First-principles data

LiSePS (Pm) | PET-OMAD-S (machine-learned potential) | lowest Γ-point phonon frequency excluding acoustic modes (imaginary reported as negative): 111.4 1/cm
CaMoO4 (Cmcm) | DFT (r2SCAN) | ΔE<sub>f</sub>: -2.68 eV atom⁻¹ [experimental value: CaMoO4 (I41/a): formation enthalpy = -1546 kJ/mol (298 K, Kubaschewski's thermochemical tables)]
Ag<sub>3</sub>BiTe<sub>4</sub> (C2/m) | DFT-PBEsol | ΔE<sub>f</sub>: -0.06 eV atom⁻¹
ordered AlP<sub>0.125</sub>As<sub>0.875</sub> (R3m) | DFT (r2SCAN) | electron band mass: 0.32 m_e